First-principles data

La3 Mg1 Pt1 (#12) | r²SCAN | elastic constant (C44) 13.6 GPa | elastic constant (C55) 18.5 GPa | elastic constant (C66) 1.6 GPa | elastic constant (C15) -6.0 GPa | elastic constant (C25) -1.8 GPa | elastic constant (C35) 0.4 GPa
Ba2Bi2O5 (P21/c) | r²SCAN | hydrostatic bulk modulus 43.5 GPa
Br12 Mg7 S1 (#148) | r²SCAN+rVV10 | volume 25.3 Å³ per atom
TaNb2Mo5 (I4/mmm) | r²SCAN | width of hyperbolic range 0.00 eV | mean interband ε2 from 800 to 2500 nm 33
As2 Ca1 Ni1 Ru1 (#119) | r²SCAN | quadrupole coupling size (Ni) 2.70 MHz | highest NQR line (Ni) 1.35 MHz | field gradient Vzz (Ru) -0.21 ×10²¹ V/m² | field gradient's asymmetry (Ru) 0.00 | quadrupole coupling size (Ru) 2.37 MHz | highest NQR line (Ru) 0.712 MHz
Ni4 Pd1 Zr1 (#216) | r²SCAN | log moment slope with log volume 2.13 | hydrostatic bulk modulus 200 GPa
Ni3TeO6 (nickel orthotellurate) (#146) | HSE06 | sizes of the largest moments within atomic spheres (Ni) 1.71 μB [expt.: ordered moment = 1.93 μB (for Ni, taken as equal on the three Ni sites, at 1.5 K, by neutron diffraction, on a powder)]
Au5 La2 Zn5 (#47) | r²SCAN | absorption of a small sphere in water (400 to 700 nm) 28 μm²/μm³ | absorption of a small sphere in water (700 to 1350 nm) 4.6 μm²/μm³
Ba2PtAg3 (Fmmm) | r²SCAN | colour CIELAB (L*) 73 | colour CIELAB (a*) -1 | colour CIELAB (b*) 4 | colour CIELAB (C*) 4
Ag2 Bi1 O3 (#34) | r²SCAN | elastic constant (C11) 138 GPa | elastic constant (C12) 106 GPa | elastic constant (C13) 86.1 GPa | elastic constant (C22) 179 GPa | elastic constant (C23) 98.5 GPa | elastic constant (C33) 116 GPa
Mg2 O6 Te1 Zn1 (#146) | r²SCAN | mean Bader basin volume (Mg) 4.7 Å³ | mean Bader basin volume (Zn) 9.3 Å³ | mean Bader basin volume (Te) 8.6 Å³ | mean Bader basin volume (O) 13.3 Å³
At1 Cs1 O6 Pt1 (#149) | r²SCAN shifted to the HSE06 gap + SOC | refractive index at 589 nm (across c) 3.72 | refractive index at 589 nm (along c) 2.04
C4H3KN2O4 (#15) | r²SCAN+rVV10 | gap slope with pressure -26.3 meV/GPa | calculated gap slope with log volume 0.41 eV | calculated least direct gap slope with log volume 0.61 eV | hydrostatic bulk modulus 15.5 GPa
As1 Hg4 I5 (#64) | r²SCAN+rVV10 | band centre from the valence band top (filled shells, I 5p) -1.41 eV
Tl2UI2Br4 (C2/m) | HSE06 | sizes of the largest moments within atomic spheres (U) 1.94 μB
Ba1 Li1 O8 Ru2 (#12) | r²SCAN | site moments (Ru) 0.58 μB
CoPt6Cu (Fm-3m) | r²SCAN | states at Fermi level with spin-orbit coupling 1.10 per eV per atom | cohesive energy with spin-orbit coupling 5.02 eV/atom
Am1 Ba2 Ga1 Se5 (#2) | r²SCAN+rVV10 | states at the Fermi level per eV per atom of its element (Ba 5d) 0.015 | states at the Fermi level per eV per atom of its element (Ga 4s) 0.001 | states at the Fermi level per eV per atom of its element (Ga 4p) 0.004 | states at the Fermi level per eV per atom of its element (Am 6d) 0.010 | states at the Fermi level per eV per atom of its element (Am 5f) 1.33 | states at the Fermi level per eV per atom of its element (Se 4p) 0.094
La2TaNbN5 (Cmc21) | r²SCAN | reflectance (450 nm) 32 % | reflectance (550 nm) 28 % | reflectance (633 nm) 23 % | reflectance (650 nm) 22 %
Ce1 Sn1 Zn1 (#194) | r²SCAN | states at the Fermi level 0.12 per eV per atom
Er1 K1 Te4 (#125) | r²SCAN+rVV10 | electron density of states mass 2.9 m_e | effective density of conduction states at 300 K 1.3e+20 per cm³ | distance to the next conduction band 0.00 eV | hole mass 0.38 m_e | hole density of states mass 0.81 m_e | effective density of valence states at 300 K 1.8e+19 per cm³
Ni8IrS8 (Fm-3m) | r²SCAN | site moments (Ni) 0.36 μB | site moments (Ir) 0.03 μB
Cu3Ag (P63/mmc) | r²SCAN | formation energy 0.10 eV per atom
Fe6 Ge2 Si1 (#189) | r²SCAN | colour CIELAB (L*) 82 | colour CIELAB (a*) 0.00 | colour CIELAB (b*) 7 | colour CIELAB (C*) 7